Mg3CdZn2O6 (P3m1, No. 156) by PBE0@PBE -> theoretical band gap E_g 3.20 eV
HfTi3O8 (Pm, No. 6) by DFT (PBEsol) -> theoretical band gap E_g 2.92 eV
In2ClI (Amm2) by r2SCAN meta-GGA -> theoretical band gap E_g 1.21 eV
MgZnO2 (P3m1, No. 156), +1% biaxial strain in the (11-20) plane by HSE06@PBE -> theoretical band gap E_g 3.50 eV [experimental value: Mg0.5Zn0.5O (alloy): band gap = 4.5 eV (film)]
Ga2BAs3 (Imm2) by LAK -> theoretical band gap E_g 0.95 eV
Ge13Si (R3m, No. 160) by PBEsol0 -> theoretical band gap E_g 1.32 eV
CeLuB6C6 (R3m, No. 160) by PW91 -> theoretical band gap E_g 0.00 eV
MnFeAl2 (P4/mmm, No. 123), -1.5% uniaxial strain along [100], other dimensions held by DFT (PBEsol) -> theoretical band gap E_g 0.00 eV
Mg4Sn3SiN8 (P3m1) by HSE06 hybrid DFT -> theoretical band gap E_g 0.87 eV
CdSnO2 (P4mm, No. 99) by r2SCAN+rVV10 -> theoretical band gap E_g 0.70 eV
BaAl2TiO6 (P4/mmm) by PBEsol0 -> theoretical band gap E_g 1.98 eV
Si5Ge3 (P-43m, No. 215) by B3LYP -> theoretical band gap E_g 1.71 eV
InGa3AlP5 (R3m, No. 160), +0.75% biaxial strain in the (0001) plane by HSE03 -> theoretical band gap E_g 1.82 eV
Ge2SeTe (Cm, No. 8), +2% biaxial strain in the (010) plane, other dimensions held by DFT-LDA -> theoretical band gap E_g 0.43 eV
Ga2AlAs3 (Imm2), +0.8% biaxial strain in the (001) plane by HSE06@PBE -> theoretical band gap E_g 1.49 eV
Ge7S3Se4 (R3m), R3m order with 43% unlike pairs by DFT (PBEsol) -> theoretical band gap E_g 0.28 eV
In3Ga3PAs5 (Pmm2, No. 25) by r2SCAN meta-GGA -> theoretical band gap E_g 0.44 eV
Lu4Ti3O12 (R-3, No. 148) by r2SCAN meta-GGA -> theoretical band gap E_g 3.13 eV
carbon dioxide (C2, No. 5) by HSE06@PBE -> theoretical band gap E_g 10.05 eV
tetragonal PbTiO3 (P4mm), -2.25% uniaxial strain along [001], other dimensions held by GW (G0W0@PBE) -> theoretical band gap E_g 3.53 eV
ReO3 (P6322), +3% biaxial strain in the (0001) plane, other dimensions held by DFT (PBEsol) -> theoretical band gap E_g 0.00 eV [experimental value: unstrained ReO3 (Pm-3m): band gap = 0 eV (a metal, no gap)]
InGaAlAs3 (Cm), +0.5% uniaxial strain along [001] by HSE06@PBE -> theoretical band gap E_g 1.26 eV
SnPbO3 (Amm2, No. 38) by AM05 -> theoretical band gap E_g 0.67 eV [experimental value: SnPbO3 (Fd-3m): band gap = 2.8 eV (powder, UV-vis diffuse reflectance)]
PbSn4Se5 (I4/mmm, No. 139) by r2SCAN meta-GGA -> theoretical band gap E_g 0.00 eV